## Y3AlO6 [R3]
DFT-PBEsol results
electron effective mass m*: 0.54 m_e

## SnNbS₂Se₂ [P2/m, no. 10]
DFT-PBE results
average DOS within approximately ±0.2 eV of the Fermi level: 0.460 states/eV per atom

## In₂Cs₂Br₃Cl₃ [Fmm2, no. 42]
DFT-PBEsol results
formation energy from the elements: -1.42 eV per atom

## TaCrO₂S₂ [Cmmm, no. 65]
DFT (LDA) results
average DOS within approximately ±0.2 eV of the Fermi level: 0.403 states/eV per atom
spin polarization near the Fermi level: 54.44 %
maximum site-projected spin moment: 2.598 μB

## Cr4GaInC2 [P-6m2]
DFT-PBEsol results
average DOS within approximately ±0.2 eV of the Fermi level: 0.933 states/eV per atom

## NbTl₆AsSe₈ [P4̄3m, no. 215], -3% biaxial strain in (001), no Poisson relaxation
HSE06@PBE results
theoretical minimum vertical band gap: 1.458 eV

## In₂BAs₃ [P3m1, no. 156], uniaxial strain ∥ [0001]: +0.5%
DFT-PBEsol results
cell volume per atom: 23.2 Å^3/atom

## copper bismuth chloride CuBiCl₄ [C2/m, no. 12]
PBE+D4 results
theoretical band gap: 0.69 eV

## potassium bismuth zirconium oxide KBiZr₂O₆ [P4/mmm, no. 123]
DFT-PBEsol results
electron effective mass m*: 0.44 m_e

## ordered Cd₀.₅Zn₀.₅O [P4̄m2, no. 115], [110], [001] shear strain component = +3%
WC results
wavenumber of the lowest-lying optical phonon at the Brillouin zone centre (negative if imaginary): 89.07 cm^-1

## rhenium vanadium sulfide ReVS₄ [P6̄m2, no. 187]
MACE-MPA-0 (machine-learned potential) results
remark: doubtful: it includes the strain energy of another functional's geometry
formation energy from the elements: -0.53 eV per atom

## HfTi2NiSi4 [Pm], -0.75% biaxial strain in the (100) plane
DFT (LDA) results
theoretical band gap: 0.00 eV

## Co6PtNi [P-6m2], +0.8% uniaxial strain along [0001]
DFT-PBEsol results
mean ε_trans: -0.186 %

## Mn-Fe-Pt-Co compound MnFePtCo₅ [Pmmm, no. 47], uniaxial strain ∥ [010]: -1%
DFT-PBE results
a: 3.640 Å
lattice parameter b: 5.074 Å
c-axis length: 5.154 Å
ρ: 10.48 g/cm^3
⟨d_NN⟩: 2.483 Å
shortest Pt–neighbor distance in the first coordination shell: 2.537 Å

## ordered W₀.₂₅Mo₀.₇₅Te₂ [P6̄m2, no. 187]
rev-vdW-DF2 results
formation energy from the elements: -0.21 eV per atom

## In3AlN4 [Pc], -1% biaxial strain in the (001) plane
GFN1-xTB (tight binding) results
cell volume per atom: 15.8 Å^3/atom

## tantalum cobalt germanide TaCo₆Ge₆ [P6/mmm, no. 191], uniaxial strain ∥ [11̄00]: -1%
DFT-PBE results
cell volume per atom: 12.9 Å^3/atom

## titanium vanadium carbide TiVC₂ [R3̄m, no. 166]
SevenNet-l3i5 (machine-learned potential) results
cell volume per atom: 9.6 Å^3/atom

## Mn2Fe3Ni7 [Fmmm]
DFT (r2SCAN) results
remark: doubtful: it relaxed to a cell whose proportions differ from the given one's by over 8%
average DOS within approximately ±0.4 eV of the Fermi level: 0.590 states/eV per atom
spin polarization near the Fermi level: -52.15 %
maximum site-projected spin moment: 3.570 μB

## hafnium molybdenum nitride HfMo₂N₃ [P6₃/mmc, no. 194]
DFT-PBE results
average DOS within approximately ±0.4 eV of the Fermi level: 0.350 states/eV per atom
configurational energy (P6̄m2 ordering taken as zero): -16.60 meV/atom

## ordered Sn₀.₅Ge₀.₅O₂ [P2/c, no. 13], -1.2% (100) biaxial strain
DFT-PBEsol results
cell volume per atom: 10.4 Å^3/atom

## YBiO₂Te [I4mm, no. 107], uniaxial ε_[100] = +2.4%, ε_⊥ = 0
HSE06@PBE results
theoretical minimum vertical band gap: 1.918 eV

## AlB5N4P2 [Amm2]
DFT (LDA) results
average DOS within approximately ±0.4 eV of the Fermi level: 0.134 states/eV per atom

## SnSiO4 [Cmmm]
DFT-PBEsol results
Hill-averaged shear modulus G_H: 128.5 GPa
Young's modulus E in the Hill approximation: 327.7 GPa
Poisson's ratio from the Hill-averaged bulk and shear moduli: 0.275
polycrystalline longitudinal elastic wave velocity v_l: 8.406 km s⁻¹
aggregate shear-wave velocity V_S: 4.683 km s⁻¹

## Ge₂CO₆ [C222, no. 21]
DFT-PBE results
formation energy from the elements: -1.20 eV per atom

## ordered AlP₀.₂₅As₀.₇₅ [Pc, no. 7]
DFT-PBEsol results
hole eff. mass (directional harmonic avg.): 0.258 m_e

## scheelite WSrO₄, -4.5% biaxial strain in (001), no Poisson relaxation
WC results
remark: doubtful
electron effective mass m*: 4.12 m_e

## tetragonal ZrOS [P4/nmm], -3% uniaxial strain along [110]
DFT (LDA) results
wavenumber of the lowest-lying optical phonon at the Brillouin zone centre (negative if imaginary): 175.6 cm^-1

## WZ InP
DFT-PBE results
single-crystal elastic constant C33: 119.9 GPa
single-crystal elastic constant C44: 25.91 GPa
Poisson's ratio from the Hill-averaged bulk and shear moduli: 0.278
empirical-model Hv: 4.685 GPa
polycrystalline longitudinal elastic wave velocity v_l: 4.692 km s⁻¹
aggregate shear-wave velocity V_S: 2.603 km s⁻¹
expt.: InP (F-43m): Poisson's ratio 0.36, microindentation hardness 4.1 GPa, longitudinal speed of sound 5.16 km/s, transverse speed of sound 3.08 km/s

## lead silver oxide PbAg₂O₂ [I4₁/amd, no. 141]
MACE-MPA-0 (machine-learned potential) results
remark: without LO-TO splitting
top zone-centre optical mode: 523 cm^-1

## S [P3₁21, no. 152]
DFT-PBE results
remark: doubtful
cell volume per atom: 34.4 Å^3/atom
expt.: S (Fddd): volume 25.52 Å³/atom (diffraction)

## tungsten rhenium selenide WReSe₄ [P6̄m2, no. 187]
DFT (LDA) results
average DOS within approximately ±0.2 eV of the Fermi level: 0.614 states/eV per atom